crystal, symmetry, case, theory, result, experimental value
chalcopyrite cadmium silicon arsenide, -, -, HSE06+D3, formation energy -0.15 eV/atom, formation enthalpy -74.5 kJ/mol
BaPoO3, No. 62, -, DFT (r2SCAN), net magnetic moment 0.00 μB/atom, -
barium monosilicide, No. 63, non-spin-polarized, r2SCAN+rVV10, volume 31.1 Å³/atom, BaSi (Cmcm): volume 30.97 Å³/atom (diffraction)
TlI, Fm-3m, -, r2SCAN+rVV10, net magnetic moment 0.00 μB/atom, -
SnThI6, No. 11, In_Sn, r2SCAN+rVV10, room-temperature width of the emission band 0.42 eV; defect's Huang-Rhys factor 51.0, -
TaS2I2, No. 2, (001) slab, "DD-RSH-CAM, with the vacuum from r2SCAN+rVV10", ionisation energy by DD-RSH-CAM 5.73 eV; electron affinity by DD-RSH-CAM 3.22 eV, -
Hg2CuTi, No. 225, non-spin-polarized, DFT (r2SCAN), volume 17.2 Å³/atom, -
pyrite-type copper disulfide, -, (210) slab, DFT (r2SCAN), surface energy 0.45 J/m2, -
α-platinum(IV) oxide, No. 164, -, hybrid DFT (HSE06), theoretical band gap 2.91 eV, "PtO2 (P-3m1): band gap 1.3 eV (film, optical)"
AlHF2, No. 2, -, r2SCAN+rVV10, formation energy -2.60 eV/atom, -
"Si: the Si(001) surface with 1 P and 1 H added, structure 3baeba", -, -, our DFT code (PBEsol), energy from the start -1.69 eV, -
MgCs3BrCl4, No. 140, -, DD-RSH-CAM with spin-orbit coupling, theoretical band gap 7.57 eV, -
"Pd3Au/Pd(111) (ε = −2%, T = 20 °C)", -, -, VASP (RPBE), d-band centre -1.61 eV; lowest exchange energy with the second layer 0.42 eV; CO adsorption energy -1.49 eV; CO coverage 0.50 ML, -
AlRhAcSi2, No. 107, -, DFT (r2SCAN), density 6.99 g/cm³; energy above competing phases 79 meV/atom; cohesive energy 5.13 eV/atom; states at Fermi level 0.29 per eV per atom, -
sodium metazirconate, No. 12, -, r2SCAN+rVV10, net magnetic moment 0.00 μB/atom, -
Ta3O4F7, No. 12, -, r2SCAN+rVV10, volume 13.7 Å³/atom, -
Y4Co2Ni2Sn, Immm, -, DFT (r2SCAN), largest atomic moment 1.54 μB; magnetisation 0.00 T; size of the spin polarisation at Fermi level 0.0 %; lead of parallel spins over the best other order -33 meV per magnetic atom, -
La2Co, Pnnm, "(001) surface, no spin", DFT-PBE, work function 2.78 eV, -
AgAuSc2O4, R-3m, -, hybrid DFT (HSE06), theoretical band gap 2.66 eV, -
SnPdF8, No. 12, -, r2SCAN+rVV10, theoretical excess of a free layer's least direct gap over its band gap 0.16 eV; depth of a free layer's highest filled level below the vacuum's 9.62 eV; step in the vacuum level across a free layer 0.00 eV; theoretical excess of a free layer's band gap over the crystal's -0.03 eV; net moment of a free layer 0 μB per nm², -
HfSiAs, No. 129, -, DFT-PBEsol, volume 17.2 Å³/atom, -
antifluorite dipotassium sulfide, -, -, DFT (r2SCAN), net magnetic moment 0.00 μB/atom, -
iridium diboride, No. 59, -, r2SCAN+rVV10, volume 9.5 Å³/atom, -
alpha-protactinium, -, -, DFT (r2SCAN), volume 24.5 Å³/atom, volume 24.94 Å³/atom (diffraction)